| compound | space group | system | method | remark | result | measured |
|---|---|---|---|---|---|---|
| CaLa2HfO6 | R-3 | - | r²SCAN+U, at the ground state's structure | - | estimated energy of the trivalent cerium 5d state below the bottom of the conduction band 0.51 eV | - |
| La3CuSiSe7 | P6_3 | - | HSE06 | - | theoretical energy band gap 2.30 eV | - |
| Sm3GaO6(110) surface | Cmc2_1 | - | HSE06, as a correction to r²SCAN | 4f levels left out | EA (HSE06) 0.69 eV; HSE06 E_vac − E_VBM at the most stable surface 6.03 eV | - |
| ordered GeTe0.75S0.25 | P2/c | - | r²SCAN+rVV10 | - | ρ_calc 5.70 g/cm³; cohesive energy 3.40 eV/atom | - |
| MgBeSe2(101) surface | I-42d | - | r²SCAN | - | surface energy per unit area 0.65 J/m^2 | - |
| Pd8Cu2In | C2/m | interstitial He | r²SCAN | - | He–host binding energy for a single guest atom -3.24 eV; volume change on inserting one He atom 9.4 Å^3; change in total magnetization of the cell upon insertion of one He atom 0.00 μB | - |
| HfTaN | P4/nmm | Fe interstitial | r²SCAN | - | volume change on inserting one Fe atom 17.1 Å^3; change in total magnetization of the cell upon insertion of one Fe atom 0.00 μB | - |
| Rb16K7CrRh8Cl48 | P1 | - | r²SCAN | - | volume per atom 32.0 Å^3/atom | - |
| Y3NiAl3Ge2 | P-62m | - | r²SCAN | - | volume per atom 19.3 Å^3/atom | volume 19.31 Å³/atom (diffraction) |
| CaHfAs2 | R-3m | - | r²SCAN | - | volume per atom 22.8 Å^3/atom | - |
| MgTeO4 | P2/c | - | HSE06 | - | ΔEf -1.62 eV/atom | - |
| Pb31GeSe32 | R3m | - | HSE06 | - | theoretical energy band gap 0.74 eV | - |
| Sc5Sb4Se(010) surface | Immm | - | r²SCAN | - | surface energy per unit area 0.53 J/m^2 | - |
| η-MgZn2(10-12) surface | P6_3/mmc | - | r²SCAN | - | surface energy per unit area 1.01 J/m^2 | - |
| HfTe5 | Cmcm | - | r²SCAN+rVV10 | - | magnetization M 0.00 Bohr magnetons per atom | - |
| BaCdGeTe4(120) surface | Ama2 | - | r²SCAN+rVV10 | perhaps lowered by a distortion | surface energy per unit area 0.46 J/m^2 | - |
| TaCoB | Pmmn | - | r²SCAN+rVV10 | - | magnetization M 0.00 Bohr magnetons per atom | - |
| SrAs2O4 | C2/m | - | r²SCAN+rVV10 | - | magnetization M 0.00 Bohr magnetons per atom | - |
| Sr3HfO5 | I4/mcm | - | r²SCANh | - | magnetization M 0.00 Bohr magnetons per atom | - |
| Sm2Co15Ga2(01-12) surface | R-3m | - | r²SCAN | - | work function 3.80 eV | - |
| KLuMgSe3 | Cmcm | - | HSEsol | - | theoretical energy band gap 3.27 eV | - |
| Sb8Te9 | R-3m | - | r²SCAN+rVV10 | - | equilibrium crystal shape (ECS) elongation 1; particle flatness (Wulff model) 2.31; Wulff area fraction of the main facet family 50 %; weighted surface energy γ̄ (Wulff shape) 0.296 J/m^2; formation energy ΔEf for a 5 nm crystallite -0.027 eV/atom; particle sphericity from the Wulff construction 0.82 | - |
| double perovskite Sr2YSbO6 | - | - | r²SCAN+rVV10 | - | ΔEf -3.01 eV/atom | - |
| Ni7MnO16 | P-3m1 | - | r²SCAN+U+rVV10 | - | maximum local magnetic moment 2.61 μB; net magnetization 0.00 T; ferromagnetic stabilization energy relative to the lowest competing magnetic order -11 meV per magnetic atom | - |
| LaPd2Ge | Pnma | (100) surface | r²SCAN | - | surface energy per unit area 1.14 J/m^2 | - |
| ScMg11Hg | C2/m | element: Sc | r²SCAN, harmonic | - | lowest Γ-point optical phonon frequency (r2SCAN, negative if imaginary) 38 1/cm; ω_max(Γ) (r2SCAN, no LO-TO splitting) 363 1/cm; lowest wavenumber of the cell-doubling phonons calculated with r2SCAN (negative if imaginary) 29 1/cm; largest imaginary phonon frequency (r2SCAN, given as negative, 0 if none) 0 1/cm; upper limit of the r2SCAN phonon spectrum 372 1/cm; mean phonon wavenumber at the r²SCAN level 174 1/cm | - |
| Cd2SnSiP4 | I-4 | Na on the Cd site | derived from HSE06, and from the study of a defect (r²SCAN, against HSE06's band edges, with one trapped carrier's self-interaction removed) | - | energy separation between the dopant's acceptor level and the closer band edge 0.20 eV | - |
| Sc2Te3 | Fddd | interstitial S | the study of a defect (r²SCAN+rVV10, against HSE06's band edges) | - | defect formation energy at mid-gap under the most favorable growth conditions 1.87 eV; energy to form the interstitial from its elemental reservoir at a mid-gap Fermi level 0.58 eV | - |
| La3ScO6 | Ia-3 | - | r²SCAN | - | theoretical energy band gap 2.91 eV | - |
| Mg2InTaO6 | R3 | - | r²SCAN | - | ρ_calc 6.53 g/cm³; formation energy ΔEcp relative to the most competing phases 21 meV/atom; cohesive energy 5.85 eV/atom | - |
| ordered SrSe0.75S0.25 | R-3m | - | r²SCAN+rVV10 | - | ρ_calc 4.35 g/cm³; formation energy ΔEcp relative to the most competing phases 4 meV/atom; cohesive energy 4.78 eV/atom | - |
| La3AgGeS7 | P6_3 | - | r²SCANh | - | volume per atom 23.3 Å^3/atom | - |